First-principles data

FrAgS [Cmcm], (010) surface, 13.7 Å film by r2SCAN+SOC (remark: doubtful: it includes the strain energy of another functional's geometry) -> γ_surf 0.27 J/m^2
(101)-oriented Cu2BeI4 surface [I-42m], 10.5-Å-thick slab by WC -> ionisation energy 5.33 eV
Ta2SrBa3O9 [P-3m1] by optB86b-vdW -> computed maximum gap around the Fermi energy 3.489 eV, computed energy gap between occupied and unoccupied states 3.489 eV
CaLaCo4Ge4 [P4/mmm], (101) surface, 14.8 Å film by r2SCAN-L -> work function φ 4.30 eV
FeBi2SnO6 [P21/c] by DFT-r2SCAN -> net magnetic moment μ 0.40 μB/atom
(010)-oriented RuTa5 surface [Cmmm], 13.7-Å-thick slab by vdW-DF2 (remark: doubtful: it includes the strain energy of another functional's geometry) -> γ_surf 2.25 J/m^2
WNb2TaP4 [Pmm2], neutral N interstitial, 32-site supercell by AM05 (remark: doubtful: the average over energy may be far from the value at the Fermi level itself, and can even change the other way) -> N(E) within ~0.4 eV of EF 0.342 states/eV per atom
(100)-oriented AgSbS2 surface [Pnma], 9.3-Å-thick slab by HISS -> computed band gap 1.83 eV; vs observed: bulk AgSbS2 (miargyrite, monoclinic, Cc): band gap 1.72 eV (powder, diffuse reflectance spectroscopy)
VTa7C8 [P-1], neutral Ta monovacancy (site 4 of 4), 32-site supercell by DFT-PBEsol -> N(E) within ~0.4 eV of EF 0.333 states/eV per atom
Sn2Ge2SSe7 [Pm], substitutional Ga impurity at the Ge site (next to 2 S and 4 Se), 1/4 substitution by SevenNet-l3i5+D3(BJ) (machine-learned potential) -> substitution energy E_sub -0.40 eV
(100)-oriented GdSr2O4 surface [Pbam], 9.2-Å-thick slab by DFT-PBEsol -> γ_surf 1.24 J/m^2
Pd4RuTi3 [P4/mmm] by DFT-HSE06 (remark: doubtful: it includes the strain energy of another functional's geometry) -> enthalpy of formation -0.82 eV atom⁻¹
Ni5Co4Mn3 [Amm2] by DFT-r2SCAN -> N(E) within ~0.4 eV of EF 0.709 states/eV per atom, spin polarisation near the Fermi level -47.95 %, largest local magnetic moment (spin contribution) 3.602 Bohr magnetons
(110)-oriented Zn3NbTi2 surface [P4/mmm], 6.0-Å-thick slab by DFT (LDA) -> work function φ 4.18 eV
Mo2S2SeTe [Pm], nanosheet, 1-layer by HSE06+D3(BJ) (remark: doubtful) -> ionisation energy 5.45 eV
PtRhMnMg, thin (110)-oriented layer, about 9 Å thick, with cadmium in place of the outermost magnesium by DFT-r2SCAN -> net magnetic moment μ 1.20 μB/atom